Simulation summary

[DFT-r2SCAN] monoclinic Ag7Pb3 in C2/m, #12, external pressure of 2.5 GPa: V/N = 20.1 Å3/atom
[DFT (LDA)] hexagonal MgS in P63mc, #186: V/N = 22.4 Å3/atom; vs lab value: MgS (Fm-3m): volume = 17.61 Å³/atom (diffraction)
[DFT-PBEsol] orthorhombic Mo4Ni in Fmmm, #69: V/N = 14.4 Å3/atom
[DFT-r2SCAN] rhombohedral HfO6Sc2Sr in R-3, #148: V/N = 14.0 Å3/atom
[DFT-HSE06] rhombohedral ordered Ge1.5Si1.5N4 in R3, #146: V/N = 10.3 Å3/atom
[DFT-r2SCAN] ZnCdHg4S2Se4 in Cm, +1.5% biaxial strain in the (100) plane: V/N = 27.4 Å3/atom
[DFT-PBEsol] monoclinic AgCo2Pd in P21/m, #11: V/N = 13.2 Å3/atom
[PET-OMat-S (machine-learned potential)] orthorhombic CuFe2Zr3 in Cmmm, #65, (001) plane strained biaxially by +2%: V/N = 16.8 Å3/atom
[WC] trigonal CdMgS6Zn4 in P3m1, #156: V/N = 21.1 Å3/atom
[PET-OMAD-S (machine-learned potential)] monoclinic Ba3Bi4In2 in C2/m, #12, uniaxial strain ε = +0.5% along [001]: V/N = 37.4 Å3/atom
[HSE06+D3] triclinic C4H5N3O2 in P1, #1, external pressure of 6 GPa: V/N = 7.7 Å3/atom; vs lab value: C4H5N3O2 (P1) at ambient pressure: volume = 9.69 Å³/atom (105 K, diffraction)
[DFT-r2SCAN] triclinic Al2As5B2In in P1, #1, Cm chemical order, 37% hetero-pairs: V/N = 19.8 Å3/atom
[DFT-PBEsol] half-Heusler GePtTi in F-43m, #216, (110) plane strained biaxially by +1.2%: V/N = 17.5 Å3/atom
[DFT-PBEsol] Ti3Pt3Ge2Si in Imm2, -1.6% biaxial strain in the (001) plane: V/N = 16.8 Å3/atom
[DFT-PBEsol] monoclinic CoGdPbSi2 in C2, #5: V/N = 18.6 Å3/atom
[DFT-PBEsol] cubic BaCrO6SnSr in F-43m, #216, (001) plane strained biaxially by +3%: V/N = 13.0 Å3/atom